DFT results

Compound	Space group	System	Method	Remark	Result	observed
BaSrZrTiO6	Pmmm, no. 47	at 6 GPa	PBE	-	volume 13.3 Å³/atom	-
ScGaAl2N4	P-42m, no. 111	-	PET-OMAD-S+D3(BJ) (machine-learned potential)	-	elastic constant C44 98.34 GPa; Poisson's ratio (Hill average) 0.322; longitudinal speed of sound in a polycrystal 8.292 km/s; transverse speed of sound in a polycrystal 4.251 km/s; elastic Debye temperature 630.2 K	-
TiSi3O8	P3, no. 143	at 1.5 GPa	GLLB-SC	-	mean electron effective mass 4.67 m_e	-
Fe5Co4Pd	P4/mmm, no. 123	-	r2SCAN	-	volume 11.9 Å³/atom	-
MgCdZn2S4	P3m1, no. 156	-	WC	-	calculated band gap 1.72 eV	-
YSc2Ga3N6	C2/m	-	PBEsol	without LO-TO splitting	highest zone-center phonon frequency 619 cm-1	-
ordered Ga0.4Al0.6As	R3m, no. 160	under biaxial strain of -4.5% in the (10-10) plane	PBE	-	volume 22.2 Å³/atom	-
SnSi3CGe3	Cm	-	GFN1-xTB (tight binding)	without LO-TO splitting	highest zone-center phonon frequency 655 cm-1	-
MnCoPdNi	Pmmm, no. 47	under biaxial strain of +1% in the (001) plane	r2SCAN	doubtful	mean Fermi velocity 4.665 10⁵ m/s	-
SrSnO3	Pm-3m, no. 221	in the BaSnO3 lattice	PBE	-	bulk modulus 107 GPa	-
Rb4Cr5O12	P1, no. 1	-	r2SCAN	-	largest spin moment on one atom 2.920 μB	-
Na2YAuI6	Fm-3m, no. 225	-	revPBE	-	volume 43.5 Å³/atom	-
IrCu3	Cmmm, no. 65	at 4 GPa	PET-MAD-S 1.6 (machine-learned potential)	-	volume 12.4 Å³/atom	-
Ba2SrTi2SnO9	Cmmm, no. 65	-	MACE-MPA-0 (machine-learned potential)	-	lowest optical phonon at the zone centre (negative if imaginary) -234.8 cm⁻¹	-
CsCl-type TiCu	-	-	PET-OMat-S (machine-learned potential)	-	formation energy -0.05 eV/atom	TiCu (P4/nmm): formation enthalpy = -19.2 kJ/mol (powder, high-temperature calorimetry)
InB3Sb4	Pm, no. 6	-	PBE	-	formation energy 0.49 eV/atom	-
Sn2SbTaO6	P4/mmm, no. 123	at 8 GPa	PBE	-	lattice constant a 4.074 Å; lattice constant c 8.204 Å; density 7.756 g/cm³; mean distance to the nearest neighbour 2.183 Å; mean distance from the Sn site to its 12 nearest neighbours 2.888 Å	-
ordered GeS0.5Te0.5	R-3m, no. 166	-	PBEsol	-	volume 22.2 Å³/atom	-
HfV	P-6m2	-	PBEsol	-	density of states within about 0.2 eV of the Fermi level 1.412 states/eV per atom; mean Fermi velocity 2.393 10⁵ m/s; spin polarisation near the Fermi level 46.55 %; largest spin moment on one atom 0.936 μB	-
GeSSe	P3m1, no. 156	-	PET-OMat-S+D3(BJ) (machine-learned potential)	-	elastic constant C44 7.34 GPa	-
VO2	Fd-3m	-	r2SCAN	-	volume 11.2 Å³/atom	VO2 (P21/c): volume = 9.79 Å³/atom (diffraction)
L12 NiAu3	-	under uniaxial strain of -1.5% in the [110] direction	EAM (force field)	-	energy relative to the unstrained cell 1.346 meV/atom; uniaxial stress, positive in tension -1.895 GPa	-
GeTe	P63/mmc, no. 194	-	r2SCAN	-	volume 27.3 Å³/atom	GeTe (Fm-3m): volume = 27.27 Å³/atom (diffraction)
ZrCrNbN3	Imm2	at 16 GPa	PBEsol	-	net magnetic moment 0.31 μB/atom	-